{"compound": "monoclinic Ag₂CdSnSe₂Te₂", "space_group": "C2", "method": "PET-OMat-S (machine-learned potential)", "G_Hill [GPa]": 13.02, "Young's modulus (Voigt–Reuss–Hill average) [GPa]": 35.14, "polycrystalline Poisson's ratio ν (Hill average)": 0.350, "longitudinal wave velocity of the polycrystalline aggregate [km s⁻¹]": 3.169, "S-wave velocity of the polycrystalline material [km s⁻¹]": 1.523, "θ_D^el [K]": 160.9}
{"compound": "tetragonal calcium carbide (CaC₂)", "space_group": "I4/mmm", "system": "-3.6% biaxial strain in the (110) plane", "method": "DFT-PBEsol", "wavenumber of the lowest-lying optical phonon at the Brillouin zone centre (negative if imaginary) [cm^-1]": 186.9, "⟨ε_∞⟩": 4.458, "isotropically averaged refractive index n(λ → ∞)": 2.111, "measured": "unstrained CaC2 (tetragonal, I4/mmm): refractive index = 1.75 (at 589 nm, 298 K)"}
{"compound": "Co2PtAl4", "space_group": "Imm2", "method": "DFT-PBEsol", "V/N [A^3/atom]": 13.2}
{"compound": "monoclinic BiCrCl₆", "space_group": "C2", "system": "on the lattice of BiCrBr6", "method": "DFT-HSE06", "maximum spin magnetic moment on a single atom [μB]": 2.896}
{"compound": "tetragonal Mn₃PtNi₄", "space_group": "I4/mmm", "method": "SevenNet-0 (machine-learned potential)", "remark": "doubtful: it relaxed to a cell whose proportions differ from the given one's by over 8%", "ΔH_f [eV per atom]": -0.12}
{"compound": "trigonal Ti₃S₅Se", "space_group": "P3m1", "method": "PET-OMat-S (machine-learned potential)", "remark": "doubtful: it includes the strain energy of another functional's geometry", "ΔH_f [eV per atom]": -1.11}
{"compound": "trigonal Ru₃Ir", "space_group": "P3m1", "system": "-3.6% biaxial strain in the (0001) plane", "method": "PET-OMAD-S (machine-learned potential)", "strain energy [meV/atom]": 84.13, "mean in-plane normal stress in the tension-positive convention [GPa]": -30.53}
{"compound": "orthorhombic MnCo₃Pd", "space_group": "Imm2", "system": "-1.2% biaxial strain in the (010) plane", "method": "DFT-HSE06", "theoretical bandgap [eV]": 0.00}
{"compound": "BaBiO3", "space_group": "Pm-3m", "system": "at 3 GPa", "method": "DFT-r2SCAN", "remark": "doubtful: the cells may differ in a second way, such as a distortion that only some of them made, so their differences needn't come from the stated change", "D(E) averaged from about 0.4 eV below to about 0.4 eV above E_F [states/eV per atom]": 0.130}
{"compound": "monoclinic Ta₃NbO₅", "space_group": "Cm", "method": "DFT-r2SCAN", "ΔH_f [eV per atom]": -2.10}
{"compound": "rhombohedral AcCd₂BiO₆", "space_group": "R3", "system": "-2.4% biaxial strain in the (0001) plane", "method": "HSEsol", "theoretical direct gap E_g,dir [eV]": 2.351}
{"compound": "trigonal BaPb₂Te₃", "space_group": "P3̄m1", "system": "+1% biaxial strain in the (0001) plane", "method": "rMS-RPBEl", "hole effective mass (harmonic mean over directions) [m₀]": 0.377, "strain energy [meV/atom]": 1.032, "mean in-plane normal stress in the tension-positive convention [GPa]": 0.468}
{"compound": "trigonal RaAs₂O₆", "space_group": "P3̄1m", "system": "+0.8% uniaxial strain along [1-100]", "method": "SOGGA", "strain energy [meV/atom]": 0.423, "uniaxial stress (tension positive) [GPa]": 1.386}
{"compound": "LaNiO2", "space_group": "R-3m", "method": "DFT-PBEsol", "ΔH_f [eV per atom]": -2.19}
{"compound": "Rb4O8ICl3", "space_group": "Imm2", "system": "-2% uniaxial strain along [010]", "method": "DFT-r2SCAN", "effective mass of electrons [m₀]": 0.94}
{"compound": "trigonal TiMo₂S₈", "space_group": "P3̄m1", "system": "at 2 GPa", "method": "DFT (LDA)", "remark": "doubtful: the gap is so narrow that the bands may be crossed or inverted", "theoretical direct gap E_g,dir [eV]": 0.060}
{"compound": "trigonal IrGe₄", "space_group": "P3₁21", "method": "DFT-r2SCAN", "theoretical bandgap [eV]": 0.00}
{"compound": "B2 quicklime", "system": "at 4 GPa", "method": "SCAN+rVV10", "V/N [A^3/atom]": 11.8, "measured": "CaO (Fm-3m) at ambient pressure: volume = 13.97 Å³/atom (293 K, diffraction)"}
{"compound": "SrScNi2Ga2", "space_group": "P-3m1", "method": "r2SCAN+rVV10", "D(E) averaged from about 0.2 eV below to about 0.2 eV above E_F [states/eV per atom]": 0.799}
{"compound": "RhSnTe", "space_group": "P21/c", "system": "at 0.5 GPa", "method": "DFT-HSE06", "lattice parameter along the a axis [angstrom]": 6.668, "b-axis lattice constant [angstrom]": 6.596, "c [angstrom]": 6.758, "theoretical density [g cm⁻³]": 8.787, "mean nearest-neighbour distance [angstrom]": 2.613, "minimum first-shell coordination distance d_min of Rh [angstrom]": 2.593}
{"compound": "orthorhombic calcium orthostannate (Ca₂SnO₄)", "space_group": "Pbam", "system": "-1.5% biaxial strain in the (001) plane", "method": "PET-MAD-S 1.6 (machine-learned potential)", "V/N [A^3/atom]": 12.8, "measured": "unstrained Ca2SnO4 (Pbam): volume = 13.02 Å³/atom (diffraction)"}
{"compound": "tetragonal ordered Sn₀.₆₂₅Si₀.₃₇₅", "space_group": "P4̄m2", "method": "GFN1-xTB (tight binding)", "elastic constant C44 [GPa]": 25.86, "polycrystalline Poisson's ratio ν (Hill average)": 0.356, "empirically estimated Vickers hardness [GPa]": 3.076, "longitudinal wave velocity of the polycrystalline aggregate [km s⁻¹]": 4.316, "S-wave velocity of the polycrystalline material [km s⁻¹]": 2.042, "θ_D^el [K]": 223.2}
{"compound": "tetragonal Y₄Ir₃Au", "space_group": "P4/mmm", "system": "+2% uniaxial strain along [100]", "method": "TM", "theoretical bandgap [eV]": 0.00}
{"compound": "monoclinic Ni₂GaS₃", "space_group": "Cm", "method": "MACE-MPA-0 (machine-learned potential)", "V/N [A^3/atom]": 17.6}
{"compound": "K2ScTlI6", "space_group": "R3", "method": "BLYP", "remark": "doubtful: it includes the strain energy of another functional's geometry", "ΔH_f [eV per atom]": -1.54}
{"compound": "hexagonal AuCuFe₂O₄", "space_group": "P6̄m2", "method": "DFT-HSE06", "net spin moment [μB/atom]": 1.25}
{"compound": "triclinic C₂₇H₂₀OS₂", "space_group": "P1̄", "method": "DFT (LDA)", "remark": "doubtful: it includes the strain energy of another functional's geometry", "ΔH_f [eV per atom]": -0.02}
{"compound": "cubic AgW₃", "space_group": "Fm3̄m", "method": "PET-OMat-S (machine-learned potential)", "remark": "without LO-TO splitting", "highest Γ-point phonon frequency [cm^-1]": 178}
{"compound": "rhombohedral Mn₃Si₂", "space_group": "R3̄m", "method": "PBEsol+DMFT", "maximum dynamically screened moment of a d shell in the paramagnetic state [μB]": 0.966, "maximum instantaneous local moment of a d shell [μB]": 2.133, "mass enhancement m*/m": 2.332}
{"compound": "rhombohedral H₄PbNCl₃", "space_group": "R3", "method": "DSH", "theoretical bandgap [eV]": 4.60}
{"compound": "Mg3Ag4Al", "space_group": "I4/mmm", "method": "BLYP", "remark": "doubtful: it includes the strain energy of another functional's geometry", "ΔH_f [eV per atom]": -0.25}
{"compound": "tetragonal Ba₃NaTa₄Ir₄", "space_group": "I4mm", "method": "SG4", "D(E) averaged from about 0.4 eV below to about 0.4 eV above E_F [states/eV per atom]": 0.790}